{"formula": "m-ZrO2", "case": "neutral O vacancy defect (4-fold site), 24-site supercell", "xc": "HSE06@PBE", "calculated width of the largest electronic gap close to E_F [eV]": 3.203, "calculated energy gap between occupied and unoccupied states [eV]": 1.950, "experiment": "undoped ZrO2 (P21/c): band gap 5.5 eV"}
{"formula": "InSc3Y2N6", "sg": "C2/m", "case": "neutral In-on-Y antisite, 24-site supercell", "xc": "WC", "calculated width of the largest electronic gap close to E_F [eV]": 0.918, "calculated energy gap between occupied and unoccupied states [eV]": 0.918}
{"formula": "AlScN2", "sg": "Cmmm", "case": "(110) biaxial strain ε = +1.6% (a {100} plane of the underlying cubic structure)", "xc": "DFT-PBEsol", "calculated width of the largest electronic gap close to E_F [eV]": 0.574, "calculated energy gap between occupied and unoccupied states [eV]": 0.574}
{"formula": "Ge2Sc2Te5", "sg": "P-3m1", "case": "Sc-site Zn, site fraction 1/8", "xc": "optB88-vdW", "calculated width of the largest electronic gap close to E_F [eV]": 0.652, "calculated energy gap between occupied and unoccupied states [eV]": 0.000}
{"formula": "orthorhombic SiS2", "case": "S-site Sb, site fraction 1/24", "xc": "HSE06@PBE", "remark": "doubtful", "calculated width of the largest electronic gap close to E_F [eV]": 1.500}
{"formula": "beta-Si3N4", "sg": "P63/m", "case": "neutral Si vacancy, 28-atom cell", "xc": "HSEsol", "calculated width of the largest electronic gap close to E_F [eV]": 3.067, "total magnetic moment per cell [μB]": 4, "maximum local spin moment [μB]": 0.755, "experiment": "undoped Si3N4 (amorphous): band gap 5.0 eV (approximate value)"}
{"formula": "LaAlO3", "sg": "Imma", "case": "Ce substituting for La, 12.5% Ce", "xc": "DFT-PBEsol", "calculated width of the largest electronic gap close to E_F [eV]": 3.429, "experiment": "undoped LaAlO3 (R-3c): band gap 5.6 eV (single crystal, optical measurement)"}
{"formula": "Al2GaInN4", "sg": "P-42m", "case": "N-site Si, site fraction 1/16", "xc": "DFT-PBEsol", "calculated width of the largest electronic gap close to E_F [eV]": 0.775}
{"formula": "ZnMgGe2O6", "sg": "R3", "case": "Mg-site Cd, site fraction 1/4", "xc": "DFT-PBE", "calculated width of the largest electronic gap close to E_F [eV]": 2.398, "calculated energy gap between occupied and unoccupied states [eV]": 2.398}
{"formula": "Ge3SiO8", "sg": "P2", "xc": "HSE06@PBE", "calculated width of the largest electronic gap close to E_F [eV]": 4.386, "calculated energy gap between occupied and unoccupied states [eV]": 4.386}
{"formula": "Ga2BP3", "sg": "Cc", "case": "neutral B-on-Ga antisite (site 1 of 2), 36-site supercell", "xc": "HSE06@PBE", "calculated width of the largest electronic gap close to E_F [eV]": 1.713, "calculated energy gap between occupied and unoccupied states [eV]": 1.713}
{"formula": "Sn4ZrS10", "sg": "P-3m1", "xc": "HSE06@PBE", "calculated width of the largest electronic gap close to E_F [eV]": 1.863, "calculated energy gap between occupied and unoccupied states [eV]": 1.863}
{"formula": "NbKO3", "sg": "Amm2", "case": "Nb-site W, -1% equibiaxial strain parallel to (100), W doping level 25%", "xc": "DFT-HSE06", "calculated width of the largest electronic gap close to E_F [eV]": 2.472, "calculated energy gap between occupied and unoccupied states [eV]": 0.000}
{"formula": "Mo3WS4Se4", "sg": "Cm", "case": "Mo-site vanadium (site 3 of 3), doped with 8.33% vanadium", "xc": "DFT (LDA)", "calculated width of the largest electronic gap close to E_F [eV]": 0.663, "calculated energy gap between occupied and unoccupied states [eV]": 0.000}
{"formula": "GaInO3", "sg": "R32", "xc": "HSE06@PBE", "calculated width of the largest electronic gap close to E_F [eV]": 2.878, "calculated energy gap between occupied and unoccupied states [eV]": 2.878, "experiment": "GaInO3 (β-Ga2O3 type, C2/m): band gap 3.3 eV (approximate)"}
{"formula": "MgGeN2", "sg": "R3m", "case": "neutral interstitial N, 28-site supercell", "xc": "PBEsol+D3", "calculated width of the largest electronic gap close to E_F [eV]": 0.342, "calculated energy gap between occupied and unoccupied states [eV]": 0.178, "experiment": "MgGeN2 (Pna21): band gap 4.28 eV (film, optical transmittance)"}